Compound	Space group	expt.	Functional	Bulk modulus B [GPa]
Zn4TeSe3	P-43m, No. 215	-	r²SCAN+rVV10	63
LiCN	Pnma	-	DFT-r2SCAN	8
SrNi3Sb2	C2/m	-	DFT-r2SCAN	95
Magnéli phase V7O13	-	-	DFT-r2SCAN	212
Ir2B3	P63/mmc	-	DFT-r2SCAN	301
Mg2Pd5Cu	Pbam, No. 55	-	DFT-r2SCAN	138
SrSnS3	Pnma, No. 62	-	r²SCAN+rVV10	60
ZrGaGe	I4_1/amd, No. 141	-	DFT-r2SCAN	111
Fe4Al3	I4/mmm, No. 139	-	DFT-r2SCAN	141
Mn5Co2	R-3m, No. 166	-	DFT-r2SCAN	115
Ag2HgSiTe3S	Cm, No. 8	-	r²SCAN+rVV10	36
Nb4VGe3	I4/mcm	-	DFT-r2SCAN	184
RuIr8As23	Pm, No. 6	-	DFT-r2SCAN	143
post-perovskite CaRhO3	-	-	DFT-r2SCAN	175
Al2AsP	P-4m2, No. 115	-	DFT-r2SCAN	83
YMgFe4	F-43m, No. 216	-	DFT-r2SCAN	95
Be31FeO32	Fmm2, No. 42	-	DFT-r2SCAN	208
Li10Zn4O9	P4_2/nmc, No. 137	-	DFT-r2SCAN	106
Sc2PdAg	Fm-3m, No. 225	-	DFT-r2SCAN	105
K2ZnS2	Ibam, No. 72	-	DFT-r2SCAN	29
Co4Ni3	I4/mmm, No. 139	-	DFT-r2SCAN	217
La5Sb3	P6_3/mcm, No. 193	-	r²SCAN+rVV10	57
LiTaN2	R-3m, No. 166	-	DFT-r2SCAN	151
omega-zirconium	-	bulk modulus = 104 GPa (ultrasonic interferometry at 6.9-10.9 GPa)	DFT-r2SCAN	97
Sr3InCrO6	R-3c, No. 167	-	DFT-r2SCAN	120
Y2Fe5Ni3B2	P6mm	-	DFT-r2SCAN	152
1T-titanium ditelluride	-	bulk modulus = 28.6 GPa (1T, CdI2-type trigonal, powder, high-pressure synchrotron XRD)	r²SCAN+D4	27
ZrMoN2	P6_3/mmc, No. 194	-	DFT-r2SCAN	289
pentaniobium trisilicide	I4/mcm, No. 140	-	DFT-r2SCAN	201
cubic perovskite strontium ferrate(IV)	-	bulk modulus = 146 GPa	r²SCAN+rVV10	161
NbFeAl	Cmcm, No. 63	-	DFT-r2SCAN	157
Ti3Zn2O	P4_132, No. 213	-	DFT-r2SCAN	150